When La3TiSb5 (space group P63/mcm) is calculated with r2SCAN+rVV10, the volume per atom is 27.6 Å³/atom. When MgFe2B2 (space group I4/mmm) is calculated with r2SCAN meta-GGA, the volume per atom is 10.0 Å³/atom. We ran r2SCAN+rVV10 on half-Heusler MnPtSn and found that its volume per atom is 19.7 Å³/atom. As measured, it has a volume of 20.47 Å³/atom (diffraction). We ran r2SCAN meta-GGA on ThPa4Co5Sn5 (space group I-4) and found that its volume per atom is 21.6 Å³/atom. We ran r2SCAN meta-GGA on vacancy-ordered double perovskite Tl2ZrCl6 (space group Fm-3m) and found that its volume per atom is 28.4 Å³/atom. When antiperovskite lithium oxybromide (space group Pm-3m) is calculated with r2SCAN+D4, the volume per atom is 12.2 Å³/atom. In experiments on Li3OBr (Pm-3m), the volume is 13.35 Å³/atom (diffraction). We ran r2SCAN meta-GGA on Sb2S3 (antimony(III) sulfide) (space group R-3m) and found that its volume per atom is 25.4 Å³/atom. In experiments on Sb2S3 (Pnma), the volume is 24.22 Å³/atom (128 K, diffraction). We ran r2SCAN meta-GGA on BaPd2P4 (space group I4/mmm) and found that its volume per atom is 19.9 Å³/atom. When Y3NiIn3Ga2 (space group P-62m) is calculated with r2SCAN meta-GGA, the volume per atom is 21.5 Å³/atom. When Li2BeSi (space group P63mc) is calculated with r2SCAN meta-GGA, the volume per atom is 13.9 Å³/atom. We ran r2SCAN meta-GGA on K2ZnSnSe4 (space group I-4) and found that its volume per atom is 30.7 Å³/atom. When CaCd3 (space group P63/mmc) is calculated with r2SCAN meta-GGA, the volume per atom is 24.2 Å³/atom. We ran r2SCAN meta-GGA on LaNiIn3Sn (space group Cmcm) and found that its volume per atom is 23.2 Å³/atom. When LaThTe (space group I4/mmm) is calculated with r2SCAN+rVV10, the volume per atom is 31.1 Å³/atom. When Hf2Pd2GaBi (space group P-4m2) is calculated with r2SCAN meta-GGA, the volume per atom is 20.7 Å³/atom. When ZnBr2 (zinc dibromide) (space group P3121) is calculated with r2SCAN meta-GGA, the volume per atom is 30.6 Å³/atom. In experiments on ZnBr2 (I41/acd), the volume is 29.42 Å³/atom (diffraction). When Zr3NbGa2 (space group P-3m1) is calculated with r2SCAN meta-GGA, the volume per atom is 19.1 Å³/atom. When Mo2CoB4 (space group Immm) is calculated with r2SCAN meta-GGA, the volume per atom is 9.2 Å³/atom. When Rb4WRe2O12 (space group I-42d) is calculated with r2SCAN meta-GGA, the volume per atom is 21.9 Å³/atom. When cotunnite-type strontium hydride is calculated with optB86b-vdW, the volume per atom is 14.6 Å³/atom. When SrH2 (Pnma) is measured, the volume is 14.93 Å³/atom (293 K, diffraction). When LaZn2P2 (space group P-3m1) is calculated with r2SCAN+rVV10, the volume per atom is 19.8 Å³/atom. We ran r2SCAN+rVV10 on LuOI (lutetium oxyiodide) (space group P4/nmm) and found that its volume per atom is 22.5 Å³/atom. Experiment gives it a volume of 22.80 Å³/atom (293 K, diffraction). When CoTe2 (cobalt ditelluride) (space group R-3m) is calculated with r2SCAN+rVV10, the volume per atom is 23.4 Å³/atom. When CoTe2 (Pnnm) is measured, the volume is 21.60 Å³/atom (diffraction). We ran HSE06+D3 on LiInS2 (lithium indium sulfide) (space group P-4m2) and found that its volume per atom is 21.5 Å³/atom. In experiments on LiInS2 (Pna21), the volume is 22.43 Å³/atom (diffraction).